First-principles data

With SCAN, we obtain for Pb2Cd2S3Te (Cm) (remark: doubtful: it includes the strain energy of another functional's geometry) a ΔH_f of -0.53 eV atom⁻¹.
Measurements on unstrained Ni3Sn (P63/mmc) find a band gap of 0 eV (a metal, no gap). Calculations on Ni3Sn (I4/mmm) (under biaxial strain of -2% in the (110) plane) with r²SCAN+rVV10 yield a theoretical band-gap energy of 0.00 eV.
Calculations on Ac2Lu2TeS5 (Amm2) with hybrid DFT (HSE06) yield a theoretical band-gap energy of 0.92 eV.
With DFT (r2SCAN), we obtain for Pd4GeSi (P4mm) (using the Ni4GeSi cell parameters) a N(E) within ~0.2 eV of E_F of 0.107 states/eV per atom, a polarization-averaged intraband plasma energy of 3.791 eV, an unscreened plasma energy in the basal plane of 3.912 eV, a Drude plasma frequency for light polarized along c of 3.537 eV, a direction-averaged ρλ of 27.30 10⁻¹⁶ Ω m² and a basal-plane resistivity scaling figure of merit (ρ_0λ) of 24.48 10⁻¹⁶ Ω m².
With DFT-PBEsol, we obtain for MgCd2ZnO4 (R3m) a ΔH_f of -1.49 eV atom⁻¹.
With DFT (r2SCAN), we obtain for PbZn3Se2Te2 (Amm2) (using the PbCd3Se2Te2 cell parameters) an average nearest-neighbor distance ⟨d_NN⟩ of 2.679 angstrom and an avg. NN distance at the Zn site (4 neighbors) of 2.732 angstrom.
With hybrid DFT (HSE06), we obtain for BaAl2TiO6 (R-3) (remark: doubtful) a direction-averaged hole mass m_h (harmonic mean) of 1.939 m₀.
With hybrid DFT (HSE06), we obtain for L12 Cu3Al (Pm-3m) an atomic volume of 12.5 A^3/atom.